First-principles data

[r²SCAN] Sr₂RuIO₆ (P1̄): energy of formation = -1.85 eV/atom
[r²SCAN] GdRuO₄(110) surface (Pca2₁): ionization energy = 5.70 eV
[PBEsol+DMFT at 600 K with a fixed double counting, paramagnetic] Mn2NiSi3 (P212121), double counting: fixed, bands: pbesol, kelvin: 600: paramagnet's gap by DMFT = 0.0 eV, mass enhancement by DMFT = 1.81, electronic heat capacity coefficient γ by DMFT, per formula unit = 24.2 mJ/(mol K²), paramagnet's largest lasting local moment along one axis by DMFT = 0.89 μB, largest instantaneous local moment along one axis by DMFT = 2.06 μB
[r²SCAN] ZnIn₂SiN₄ (Pna2₁): energy of formation = -0.48 eV/atom
[r²SCAN] AgNOF₄ (I4/m): density = 3.52 g/cm³, energy above competing phases = -53 meV/atom, cohesive energy = 2.90 eV/atom
[r2SCAN+rVV10] CuRuO₄ (P2₁/c): largest atomic moment = 0.73 μB, magnetisation = 0.00 T, size of the spin polarisation at Fermi level = 0.00 %, lead of parallel spins over the best other order = -26.4 meV per magnetic atom
[r²SCAN] Cr₃CoNiSiC(100) surface (F4̄3m): surface energy = 2.72 J/m2
[r²SCAN] La₅RuSn₃ (P6₃/mcm) (remark: the crystal is unstable): energy given off on taking up H2 = 2.05 eV per molecule
[LAK] orthorhombic barium disilicide (Pnma): density = 3.53 g/cm³, energy above competing phases = -44 meV/atom; vs experimental value: density 3.68 g/cm³ (orthorhombic BaSi2 type)
[HSE06] AlPO4 (P42/mmc): computed least direct gap = 5.08 eV
[r²SCAN] HfNb₂O₅ (P1̄) (remark: the magnetic order is undecided): net moment = 0.06 μB/atom
[r2SCAN+rVV10] B1 cadmium selenide: volume = 22.6 Å³/atom; vs experimental value: CdSe (P63mc): volume 28.05 Å³/atom (diffraction)